With DFT-HSE06, we obtain for zirconium titanium copper nitride (ZrTi2CuN) in P4/mmm a volume of 14.5 Å3/atom.
Calculations on sodium gallium arsenide (NaGaAs) in C2/m with PET-MAD-S 1.6 (machine-learned potential) yield a volume of 23.1 Å3/atom.
When In (I4/mmm) is measured, the volume is 26.14 Å³/atom (diffraction). With DFT-r2SCAN, we obtain for indium in Cmcm a volume of 26.6 Å3/atom.
With DFT-r2SCAN, we obtain for Cd2Si2P3As in C2 a volume of 21.9 Å3/atom.
With DFT-r2SCAN, we obtain for Ba3Pd3Zn3GaSi2 in Cm a volume of 23.8 Å3/atom.
Calculations on In3AlSb2As2 in C2 (P = 0.5 GPa) with SevenNet-l3i5 (machine-learned potential) yield a volume of 30.9 Å3/atom.
Calculations on Sn3Si2Ge in Cm with DFT-r2SCAN yield a volume of 27.5 Å3/atom.
With AM05, we obtain for aluminum selenide (Al2Se5) in I4/m (uniaxially strained by -1% along [100]) a volume of 24.1 Å3/atom.
With DFT-PBEsol, we obtain for Al6N2PAs3 in P3m1 a volume of 17.9 Å3/atom.
With DFT-HSE06, we obtain for Ti2CO in P4/mmm a volume of 9.7 Å3/atom.
Calculations on gold gallium sulfide (AuGaS2) in I-42d with PET-MAD-S 1.6 (machine-learned potential) yield a volume of 21.1 Å3/atom.
With MS-B86bl, we obtain for Mg4YSc3Ir2 intermetallic in Amm2 ((010)-plane biaxial strain: -1.5%) a volume of 21.7 Å3/atom.
With MACE-MPA-0 (machine-learned potential), we obtain for scandium indium aluminum nitride (Sc2InAlN4) in Pm (uniaxially strained by +1% along [010]) a volume of 13.7 Å3/atom.
With DFT-PBEsol, we obtain for Zr4ZnSiC2 in P-6m2 a volume of 16.2 Å3/atom.
Measurements on unstrained ZrPt3 (Pm-3m) find a volume of 15.88 Å³/atom (diffraction). With DFT-HSE06, we obtain for L12 ZrPt3 ((001)-plane biaxial strain: +0.75%) a volume of 16.2 Å3/atom.
With PET-OMat-S (machine-learned potential), we obtain for NbRuNiAl intermetallic in I-4m2 a volume of 14.3 Å3/atom.
In the lab, unstrained ScTe (P63/mmc) shows a volume of 24.71 Å³/atom (293 K, diffraction). Calculations on scandium monotelluride in P63/mmc ((0001)-plane biaxial strain: +0.8%) with DFT-PBEsol yield a volume of 24.5 Å3/atom.
As measured, In2S3 (R-3c) has a volume of 21.83 Å³/atom (diffraction). Calculations on indium(III) sulfide in C2/m with DFT-r2SCAN yield a volume of 23.2 Å3/atom.
With DFT-r2SCAN, we obtain for Ga2Al2PSb2As in C2 a volume of 25.1 Å3/atom.
With DFT-r2SCAN, we obtain for MgMnPt2 intermetallic in Pmmm a volume of 15.2 Å3/atom.
Calculations on K2Po in I4/mmm with DFT (LDA) yield a volume of 44.9 Å3/atom.
As measured, TiB (Pnma) has a volume of 10.67 Å³/atom (diffraction). Calculations on TiB in Cmcm with MS-PBEl yield a volume of 10.7 Å3/atom.
Experiment gives unstrained NbIr3 (Pm-3m) a volume of 14.72 Å³/atom (diffraction). With DFT-r2SCAN, we obtain for NbIr3 in Pm-3m (+3% uniaxial strain along [110]) a volume of 15.1 Å3/atom.
Calculations on Si3N2O3 in Cmcm with DFT-PBEsol yield a volume of 8.8 Å3/atom.